## Ti$_{4}$W(001) (P2$_{1}$/m), 20.7 Å thin film
EAM (force field) results
E$_{surf}$: 1.47 J/m²

## MgTiZn$_{6}$ (P4/mmm)
AM05 results
electronic density of states near the Fermi level (within about 0.4 eV): 0.544 states/eV per atom

## Sr$_{2}$MgGa$_{2}$As$_{4}$ (C2/m)
AM05 results
electronic density of states near the Fermi level (within about 0.4 eV): 0.162 states/eV per atom

## Ga8TeSe5S2 (P1), neutral Ga vacancy (site 3 of 8), 32-atom cell
rVV10 results
remark: doubtful
total spin moment per cell: 0.306 μB
largest local spin magnetic moment μ$_{spin}$: 0.040 μB

## HfTiGe (P4/nmm), neutral $\mathrm{O_{i}}$ defect, periodic cell with 24 atoms
r2SCAN results
largest displacement of a host atom: 0.140 Å

## BaFeNiP$_{2}$O$_{8}$ (R3)
r2SCAN results
electronic density of states near the Fermi level (within about 0.4 eV): 0.347 states/eV per atom
spin polarization near the Fermi level: -100 %
largest local spin magnetic moment μ$_{spin}$: 3.677 μB
excess enthalpy over a mechanical mixture of R-3 BaFe$_{2}$P$_{2}$O$_{8}$ and R-3 BaNi$_{2}$P$_{2}$O$_{8}$: 30.91 meV/atom

## La$_{2}$Pt$_{6}$Zn (P-3m1)
PET-OMAD-S (machine-learned potential) results
shear modulus (VRH average): 36.95 GPa
isotropic Young's modulus in the Voigt–Reuss–Hill (VRH) scheme: 102.3 GPa
elastic modulus C$_{11}$: 239.6 GPa
elastic modulus C$_{12}$: 107.2 GPa
elastic modulus C$_{13}$: 109.8 GPa
elastic modulus C$_{33}$: 196.3 GPa

## ordered InAs$_{0.4}$Sb$_{0.6}$ (C2/m)
LDA results
electronic density of states near the Fermi level (within about 0.2 eV): 0.559 states/eV per atom

## La$_{5}$NS$_{4}$(11-20) (R-3m), 6.0 Å thin film
HISS results
electron work function: 2.15 eV

## In$_{2}$Ga$_{2}$AlAs$_{5}$(100) (I-4m2), 6.2 Å thin film
HSE06 results
mean nearest-neighbour distance: 2.503 Å
slab thickness d between the centres of the outermost atoms: 4.713 Å
separation of the closest pair of atoms: 2.448 Å

## InAlBSb$_{3}$ (Imm2)
r2SCAN results
electronic density of states near the Fermi level (within about 0.4 eV): 0.074 states/eV per atom
shear modulus (VRH average): 32.93 GPa
isotropic Young's modulus in the Voigt–Reuss–Hill (VRH) scheme: 83.41 GPa
polycrystalline Poisson's ratio ν (Hill average): 0.266
polycrystalline P-wave velocity: 4.428 km/s
polycrystalline transverse sound velocity: 2.499 km/s

## In$_{6}$Sn (R-3), $\mathrm{Cd_{Sn}}$ defect, 1 out of 5
HSE06 results
remark: doubtful: it includes the strain energy of another functional's geometry
energy of substitution: -0.04 eV

## Pt$_{9}$In$_{2}$Bi (P4/mmm)
r2SCAN results
electronic density of states near the Fermi level (within about 0.4 eV): 0.478 states/eV per atom

## Ru$_{6}$ZnSi$_{5}$ (C2/m), neutral $\mathrm{Zn_{Si}}$ defect (site 2 of 3), vs. pure elements, 24 atoms/cell
HSE06 results
remark: doubtful: it includes the strain energy of another functional's geometry
defect formation energy: 1.39 eV

## pyrochlore calcium pyroantimonate, neutral $\mathrm{V_{Ca}}$ defect, periodic cell with 44 atoms
HSE06 results
calculated widest gap in the density of states around E$_{F}$: 2.129 eV
calculated E$_{gap}$ (HOMO-LUMO): 2.129 eV
total spin moment per cell: 2 μB
largest local spin magnetic moment μ$_{spin}$: 0.888 μB
expt.: undoped Ca2Sb2O7 (orthorhombic, Imma): band gap = 4.5 eV (powder, UV-vis diffuse reflectance)

## Al6N4PSb (Cm), neutral Al vacancy (site 2 of 6), 24-atom cell
r2SCAN results
average outward movement of the atoms coordinating the defect site: 0.198 Å
largest displacement of a host atom: 1.421 Å

## K4Hf5O12 (P-3m1), neutral K vacancy (site 2 of 2), 42-atom cell
SOGGA results
remark: doubtful: the moment doesn't fit the electron count, so bands are partly filled on this k-mesh
total spin moment per cell: 0.750 μB
largest local spin magnetic moment μ$_{spin}$: 0.172 μB

## Pd4In3Al (R3), neutral N interstitial, 32-atom cell, from the pure elements
r2SCAN+rVV10 results
remark: doubtful
defect formation energy: 2.13 eV

## barium hexafluorosilicate (BaSiF$_{6}$) (R-3m), (11-20)-oriented surface, 14.4 Å thin film
HSEsol+SOC results
calculated bandgap: 9.30 eV

## Sc4RhAu2Ag (R-3m), (10-10) surface, 5.4 Å film
HISS results
electronic density of states near the Fermi level (within about 0.2 eV): 0.518 states/eV per atom

## LaAuO (P4/nmm), $\mathrm{Ni_{Au}}$ defect, 1 out of 16
r2SCAN results
energy of substitution: 2.17 eV

## Cr$_{3}$W$_{4}$CN$_{6}$ (P3m1), substitutional vanadium on the W site (site 3 of 4), V doping level: 8.33%
PBEsol results
remark: doubtful: the cells may be in different spin or electronic states, so their differences needn't come from the stated change
total spin moment per cell: 0.527 μB

## ordered PbS$_{0.75}$Se$_{0.25}$ (Pmmm), $\mathrm{As_{Se}}$ defect, 1 out of 4
HSE06 results
remark: doubtful: it includes the strain energy of another functional's geometry
energy of substitution: 1.92 eV

## NiBiF$_{5}$ (C2/c), $\mathrm{S_{F}}$ defect (site 1 of 3), 1 out of 20
HSE06 results
remark: not the ground state
calculated widest gap in the density of states around E$_{F}$: 2.353 eV
calculated E$_{gap}$ (HOMO-LUMO): 1.910 eV
total spin moment per cell: 9 μB
largest local spin magnetic moment μ$_{spin}$: 1.802 μB